First-principles data

[SCAN] FeAlNAs [P3m1] (remark: not the ground state): magnetic moment = 1.12 μB/atom
[r²SCAN] Mn3Co6Ga2Sb [P-3m1]: magnetic moment = 1.23 μB/atom
[GGA-PBEsol] K2NiF4-type dipotassium manganese tetrafluoride: magnetic moment = 0.71 μB/atom
[GGA-PBE] NiRuCuAl [F-43m]: magnetic moment = 0.25 μB/atom
[GGA-PBEsol] lanthanum cobaltate (LaCoO3) [Imma], -1.5% biaxial strain in the (010) plane: magnetic moment = 0.25 μB/atom; vs experiment: LaCoO3 (phase not stated): saturation moment per atom = 0.14 μB (film, 10 K, epitaxially strained on LSAT(111))
[GGA-PBE] Fe3Co2Pt [P-3m1]: magnetic moment = 2.08 μB/atom
[PBE+D2] dichromium tritelluride (Cr2Te3) [R-3]: magnetic moment = 1.21 μB/atom; vs experiment: CrTe1.5 (alloy, P-31c): saturation moment per atom = 0.72 μB (5 K, magnetisation isotherm)
[r²SCAN] Sn2NiB2O6 [P21/c]: magnetic moment = 0.18 μB/atom
[optB86b-vdW+U] spinel manganese gallium oxide: magnetic moment = 0.00 μB/atom
[PBE+U] AgNiFeF6 [P42nm]: magnetic moment = 0.33 μB/atom
[GGA-PBEsol] PdCoGe [P63/mmc] (remark: not the ground state; doubtful): magnetic moment = 0.33 μB/atom
[r²SCAN] KLaNiO3 [C2/m]: magnetic moment = 0.00 μB/atom
[GGA-PBEsol] Co2PtPd [Pmmm]: magnetic moment = 1.10 μB/atom
[LAK] TiFe3 [P4/mmm] (remark: doubtful): magnetic moment = 1.36 μB/atom
[GGA-PBE] Li2Ni3C [P4332]: magnetic moment = 0.00 μB/atom
[GGA-PBEsol] CuCo7 [P4/mmm], -0.5% biaxial strain in the (001) plane: magnetic moment = 1.41 μB/atom